DFT results

InAg (space group No. 156) by PET-MAD-S 1.6 (machine-learned potential) → volume 21.2 Å³/atom
cubic FeF<sub>3</sub> (space group No. 221), +1.6% (001) biaxial strain by PBE+U → volume 15.1 Å³/atom; vs observed: unstrained FeF3 (R-3c): volume = 12.98 Å³/atom (diffraction)
AlB<sub>2</sub>N<sub>3</sub> (space group No. 8) by PBE → volume 8.8 Å³/atom
Bi<sub>2</sub>PbMg (space group No. 123), +2.4% (001) biaxial strain by PET-OMAD-S (machine-learned potential) → volume 28.8 Å³/atom
SiSe<sub>2</sub> (space group No. 72) by PET-OMat-S+D3(BJ) (machine-learned potential) → volume 27.1 Å³/atom; vs observed: volume = 28.28 Å³/atom (diffraction)
InBSb<sub>2</sub> (space group No. 156) by PET-OMat-S (machine-learned potential) → volume 25.8 Å³/atom
ZnBeSe<sub>2</sub> (space group No. 156) by optB88-vdW → volume 20.5 Å³/atom
Hf<sub>2</sub>SnO<sub>6</sub> (space group No. 21) by MACE-MPA-0 (machine-learned potential) → volume 24.7 Å³/atom
perovskite TaKO<sub>3</sub> by MACE-MPA-0+D3(BJ) (machine-learned potential) → volume 12.9 Å³/atom; vs observed: volume = 12.69 Å³/atom (298 K, diffraction)
PbBe<sub>2</sub>LiGe (space group No. 129) by PBE → volume 17.0 Å³/atom
Ba3ZrTi2O9 (space group Amm2), +1% biaxial strain in the (001) plane by PET-OMAD-S (machine-learned potential) → volume 13.4 Å³/atom
NiAuFe<sub>2</sub> (space group No. 10) by PBE → volume 13.3 Å³/atom
Ti<sub>2</sub>CSi (space group No. 166), +0.75% (10-10) biaxial strain by MACE-MPA-0 (machine-learned potential) → volume 13.2 Å³/atom
Ni<sub>2</sub>Co<sub>5</sub>Fe<sub>7</sub> (space group No. 10), -2% uniaxial strain parallel to [001] by PBEsol → volume 10.9 Å³/atom
ZnSnO<sub>2</sub> (space group No. 166) by LDA → volume 12.2 Å³/atom
Sn<sub>3</sub>NbSe<sub>8</sub> (space group No. 187) by PBE+D3(BJ) → volume 23.4 Å³/atom
Cu<sub>2</sub>CN<sub>2</sub> (space group No. 139), -1.5% (100) biaxial strain by MACE-MPA-0 (machine-learned potential) → volume 12.4 Å³/atom
InGaY<sub>2</sub>N<sub>4</sub> (space group No. 160) by PBEsol → volume 12.6 Å³/atom
Sn<sub>3</sub>Si<sub>4</sub>C<sub>5</sub>Ge<sub>2</sub> (space group No. 8), -2.4% (001) biaxial strain by SevenNet-0 (machine-learned potential) → volume 15.4 Å³/atom
Li2TaSbO6 (space group R-3) by vdW-DF-C09 → volume 10.7 Å³/atom
alpha-quartz SiO<sub>2</sub> (space group No. 154), -3% (0001) biaxial strain by non-SCC DFTB (tight binding) → volume 11.6 Å³/atom; vs observed: unstrained SiO2 (P3221): volume = 12.56 Å³/atom (diffraction)
NiCoSi<sub>4</sub> (space group No. 123) by PBE → volume 13.0 Å³/atom
Hf<sub>2</sub>GeSi<sub>3</sub> (space group No. 5) by PET-OMat-S (machine-learned potential) → volume 16.7 Å³/atom
Ti2Sn (space group P63/mmc), at 10 GPa by PBE → volume 17.3 Å³/atom; vs observed: Ti2Sn (P63/mmc) at ambient pressure: volume = 17.81 Å³/atom (diffraction)